We ran HSEsol on a (11-20) film of CdGeN2 (about 8 Å thick (on the ordered crystal's own axes), with Pb for the outermost Cd) and found that its calculated E_g is 1.43 eV. We ran PBEsol0 on the neutral V_Si defect (site 1 of 5) in rhombohedral Si13Sn [R3, No. 146] (cell size N_atoms = 42) (remark: doubtful) and found that its calculated largest energy gap near the Fermi level is 0.899 eV, its calculated highest occupied to lowest unoccupied eigenvalue gap is 0.899 eV and its net spin magnetic moment per cell is 2 μ_B. When cubic ordered GaAs0.75P0.25 [P-43m, No. 215] is calculated with GFN1-xTB (tight binding), the V/N is 23.6 A^3/atom. We ran PBE on a 2D slab of Hf2O6Sn and found that its E_vac − E_VBM is 8.17 eV. We ran HSE06 on a 2D slab of monoclinic SSeSn [Cm, No. 8] (2L) and found that its calculated E_g is 1.55 eV. As measured, SSeSn (alloy, P-3m1) has a band gap of 1.59 eV (nanostructure, diffuse reflectance). When gallium phosphide (110) (t_film = 5.8 Å) is calculated with HSE06@PBE, the calculated lowest direct band-gap energy E_dir is 1.540 eV. In the lab, bulk GaP (zincblende, F-43m) shows a smallest direct gap of 2.8 eV (Γ15v to Γ1c). We ran PBE on trigonal AgIn3Ni (11-20) [P3m1, No. 156] (t_film = 9.3 Å) and found that its work function Φ is 4.22 eV. When MnP-type platinum silicide (100) (t_film = 5.6 Å) is calculated with PBEsol, the surface formation energy is 1.74 J m⁻². We ran PBEsol on trigonal AlMoSi [P3212, No. 153] and found that its E_f is -0.46 eV atom⁻¹. We ran LDA on KNa3Se2 [P-4m2] and found that its bulk modulus K is 26 GPa. We ran r2SCAN+D3(BJ) on monoclinic ordered In0.75Ga0.25S [Pm, No. 6] and found that its m_h* (harmonic average over directions) is 0.376 m_e. We ran LDA on tetragonal MoW2 (001) [I4/mmm, No. 139] (t_film = 9.4 Å) (remark: doubtful: it includes the strain energy of another functional's geometry) and found that its surface formation energy is 4.39 J m⁻². When the neutral v_O defect (site 1 of 4) in monoclinic HfO4V [P21, No. 4] (cell size N_atoms = 24) is calculated with PBEsol, the net spin magnetic moment per cell is 6 μ_B and the maximum local spin moment is 1.179 μ_B. When the neutral P_As defect (next to 4 Al) in trigonal Al2As2GaP [P3m1, No. 156] (24-site supercell, all Δμ = 0 relative to the elemental phases) is calculated with rev-vdW-DF2 (remark: doubtful: it includes the strain energy of another functional's geometry), the E_form is -0.29 eV. When monoclinic selenium [C2, No. 5] is calculated with HSE06@PBE, the calculated E_g is 1.62 eV. When Se (hexagonal (grey, metallic), P3121) is measured, the band gap is 1.79 eV (300 K). We ran LDA on orthorhombic As2MoNb (100) [Imm2, No. 44] (t_film = 8.3 Å) and found that its work function Φ is 4.61 eV.